DFT results

PtCu2 in C2/m by DFT (PBE) → volume 13.3 Å³/atom
CrTaN2 in P4/mmm, no. 123 by SevenNet-0 (machine-learned potential) → volume 9.9 Å³/atom
ordered Hg0.5Zn0.5S in R3m, no. 160, under an applied pressure of 4 GPa by DFT-LDA → volume 20.4 Å³/atom
Sn2GePb in P3m1, no. 156 by WC → volume 32.9 Å³/atom
TaW5Mo2 in Pm, no. 6, -1% (010) biaxial strain by MACE-MPA-0 (machine-learned potential) → volume 16.1 Å³/atom
SrAl4 in I4/mmm by SevenNet-l3i5 (machine-learned potential) → volume 22.4 Å³/atom
wurtzite Si0.5Ge0.5 by WC → volume 21.2 Å³/atom
Nb5N6 in P63/mcm, no. 193, uniaxial strain ε = +1.2% along [11-20] by DFT (PBEsol) → volume 10.9 Å³/atom [observed: unstrained Nb5N6 (P63/mcm): volume = 11.02 Å³/atom (diffraction)]
Sr2GaTaO6 in I4/m, no. 87 by SevenNet-l3i5 (machine-learned potential) → volume 12.7 Å³/atom [observed: volume = 12.27 Å³/atom (298 K, diffraction)]
CuGaS2 in P3m1 by DFT (PBE) → volume 19.5 Å³/atom [observed: CuGaS2 (I-42d): volume = 18.75 Å³/atom (diffraction)]
HfWTi2O8 in Pmmm, no. 47 by PET-OMat-S (machine-learned potential) → volume 11.7 Å³/atom
ordered NbAs0.25P0.75 in Cm, no. 8, +2% (001) biaxial strain by MACE-MPA-0 (machine-learned potential) → volume 16.4 Å³/atom
V3S4 in C2/m, no. 12, in the ferromagnetic phase by DFT (PBE) → volume 15.6 Å³/atom [observed: V3S4 (C2/m): volume = 15.62 Å³/atom (diffraction)]
zincblende AlAs in F-43m, no. 216, -0.8% (110) biaxial strain by GFN1-xTB (tight binding) → volume 21.5 Å³/atom [observed: unstrained AlAs (F-43m): volume = 22.67 Å³/atom (diffraction)]
MoZr2C2N in P3m1, no. 156 by PET-OMAD-S (machine-learned potential) → volume 11.5 Å³/atom
SnSiO4 in I-4m2 by DFT-LDA → volume 11.0 Å³/atom
Zn3TlPAs2 in P-6m2, no. 187, +1% (0001) biaxial strain by DFT (r2SCAN) → volume 21.9 Å³/atom
gamma TiAl, -1.2% (100) biaxial strain by MEAM (force field) → volume 16.4 Å³/atom
ordered W0.75Mo0.25Se2 in Pmm2, no. 25, under an applied pressure of 3 GPa by PBE+D3(BJ) → volume 18.9 Å³/atom
Nb3V3Mn2 in R3m, no. 160 by PET-OMat-S (machine-learned potential) → volume 14.5 Å³/atom
Sc4TiN4P in Cm, no. 8, -1.5% (100) biaxial strain by MACE-MPA-0 (machine-learned potential) → volume 12.0 Å³/atom
Ti3PtSi4 in Pm, no. 6, uniaxial strain ε = -1.5% along [001] by DFT (PBEsol) → volume 14.5 Å³/atom
Sb4Ga3As7 in R3m, no. 160 by DFT (PBE) → volume 30.2 Å³/atom
MnSe in F-43m, no. 216, NM calculation by DFT-LDA → volume 17.3 Å³/atom [observed: MnSe (F-43m): volume = 24.64 Å³/atom (diffraction)]